First-principles data

CdS (cadmium sulfide) (P3m1, No. 156)
functional: Stillinger-Weber (force field)
volume: 24.8 Å³/atom
experimental value: CdS (F-43m): volume 24.81 Å³/atom (diffraction)

Sr4TiCoO8 (Cmmm)
functional: MACE-MPA-0 (machine-learned potential)
volume: 13.6 Å³/atom

LaY4 (R-3m, No. 166)
functional: r2SCAN+D3(BJ)-ATM
volume: 33.3 Å³/atom

Pt2Cu3Al5 (P4/mmm)
functional: MACE-MPA-0 (machine-learned potential)
volume: 13.8 Å³/atom

ScTaN2O (P4mm, No. 99)
functional: r2SCAN
volume: 14.0 Å³/atom

BaPtTeSe6 (P312, No. 149)
functional: r2SCAN
volume: 30.5 Å³/atom

Ni3Se4 (trinickel tetraselenide) (Fd-3m, No. 227), under biaxial strain of +0.5% in the (001) plane
functional: HSE06
volume: 17.3 Å³/atom
experimental value: unstrained Ni3Se4 (C2/m): volume 16.79 Å³/atom (diffraction)

SrMg2Au2Sn2 (R-3m, No. 166)
functional: rMS-RPBEl
volume: 24.2 Å³/atom

gray arsenic (R-3m, No. 166), under biaxial strain of +1.2% in the (0001) plane
functional: r2SCAN+rVV10
volume: 21.9 Å³/atom
experimental value: unstrained As (R-3m): volume 21.52 Å³/atom (299 K, diffraction)

Pb2STe (R3m, No. 160), under biaxial strain of +1% in the (0001) plane
functional: SevenNet-l3i5 (machine-learned potential)
volume: 31.3 Å³/atom

Cd2Zn4SeTe5 (P3m1, No. 156)
functional: LDA
volume: 28.1 Å³/atom

Sn2C3 (Imma, No. 74)
functional: r2SCAN+D3(BJ)-ATM
volume: 19.5 Å³/atom

Fe5PtPdNi (Imma, No. 74)
functional: MACE-MPA-0 (machine-learned potential)
volume: 12.9 Å³/atom

Sc9Al3O2 (P-3m1, No. 164), -1.2% strain applied along the [11-20] axis
functional: MACE-MPA-0 (machine-learned potential)
volume: 18.3 Å³/atom

beta-silicon nitride (P6_3/m, No. 176), -2.4% strain applied along the [0001] axis
functional: r2SCAN+rVV10
volume: 10.2 Å³/atom
experimental value: unstrained Si3N4 (P63/m): volume 10.39 Å³/atom (200 K, diffraction)

Ca5Au4Ga (P4/mmm, No. 123)
functional: PBEsol
volume: 22.9 Å³/atom

UGeSe (I4/mmm, No. 139), +1.5% strain applied along the [001] axis
functional: PET-OMat-S (machine-learned potential)
volume: 21.8 Å³/atom
experimental value: unstrained UGeSe (I4/mmm): volume 21.87 Å³/atom (diffraction)

BiAs3Se6 (P21/m), +0.75% biaxial strain in the (001) plane
functional: r2SCAN
volume: 27.0 Å³/atom

MgHg4STe4 (Imm2, No. 44)
functional: optPBE-vdW
volume: 34.3 Å³/atom

Mg2Y3 (P4/mmm, No. 123), external pressure of 4.5 GPa
functional: MEAM (force field)
volume: 25.6 Å³/atom

Co2NiCu4 (P1, No. 1)
functional: PBEsol
volume: 10.9 Å³/atom

fluorite-type PtSn2, under biaxial strain of -1.5% in the (111) plane
functional: MS1
volume: 22.0 Å³/atom
experimental value: unstrained PtSn2 (Fm-3m): volume 22.25 Å³/atom (diffraction)

PdIn (Pm-3m), +1.2% biaxial strain in the (110) plane
functional: optB86b-vdW
volume: 17.7 Å³/atom

CuSnCl3 (Pm, No. 6)
functional: MACE-MPA-0 (machine-learned potential)
volume: 30.0 Å³/atom